{"formula": "Ga2Ba3O6", "sg": "I4/mmm, No. 139", "xc": "SevenNet-0 (machine-learned potential)", "bulk modulus [GPa]": 98}
{"formula": "27R-carborundum", "case": "under uniaxial strain of -1.5% in the [1-100] direction", "xc": "non-SCC DFTB (tight binding)", "volume [Å³/atom]": 10, "lab value": "unstrained SiC (27-layer polytype, R3m): volume 10.34 Å³/atom (diffraction)"}
{"formula": "AlCdCuS3", "sg": "Cm, No. 8", "case": "biaxial ε_∥ = -1%, (001) plane", "xc": "optB88-vdW", "energy relative to the unstrained cell [meV/atom]": 0.989, "mean in-plane stress, positive in tension [GPa]": -0.858}
{"formula": "Ga2CaSr3", "sg": "P4/mmm, No. 123", "xc": "HSE", "remark": "without LO-TO splitting", "highest zone-center phonon frequency [cm-1]": 129}
{"formula": "Ta2CN", "sg": "P3m1, No. 156", "case": "biaxial ε_∥ = -3%, (0001) plane", "xc": "optPBE-vdW", "density of states within about 0.2 eV of the Fermi level [states/eV per atom]": 0.573, "mean Fermi velocity [10⁵ m/s]": 3.659, "energy relative to the unstrained cell [meV/atom]": 21.88, "mean in-plane stress, positive in tension [GPa]": -9.153}
{"formula": "Cu2LiGe", "sg": "Fm-3m, No. 225", "case": "in the LiAg2Ge lattice", "xc": "GGA-PBEsol", "mean distance to the nearest neighbour [Å]": 2.728, "mean distance from the Cu site to its 8 nearest neighbours [Å]": 2.728}
{"formula": "NbWSbP", "sg": "Imm2", "case": "on the lattice of NbWAsP", "xc": "GGA-PBEsol", "density of states within about 0.2 eV of the Fermi level [states/eV per atom]": 0.368, "mean Fermi velocity [10⁵ m/s]": 5.191, "Drude plasma energy (mean over directions) [eV]": 4.349, "resistivity times mean free path, ρλ (mean over directions) [10⁻¹⁶ Ω m²]": 15.26}
{"formula": "Zr2CdZn6", "sg": "P6/mmm", "xc": "GGA-PBEsol", "density of states within about 0.2 eV of the Fermi level [states/eV per atom]": 0.557}